{"compound": "YAl2BN4", "space_group": "Pm", "method": "SevenNet-0 (machine-learned potential)", "volume per atom [A^3/atom]": 12}
{"compound": "B1 MgO", "system": "+2.4% biaxial strain parallel to (111)", "experiment": "unstrained MgO (Fm-3m): volume 9.44 Å³/atom (diffraction)", "method": "LDA", "volume per atom [A^3/atom]": 9}
{"compound": "CaCuP", "space_group": "P63/mmc", "system": "+1% biaxial strain in the (0001) plane", "method": "PBEsol", "remark": "doubtful: the cell may not be fully relaxed", "volume per atom [A^3/atom]": 18}
{"compound": "RuPtNiAl3", "space_group": "P4mm", "method": "PBE", "volume per atom [A^3/atom]": 13}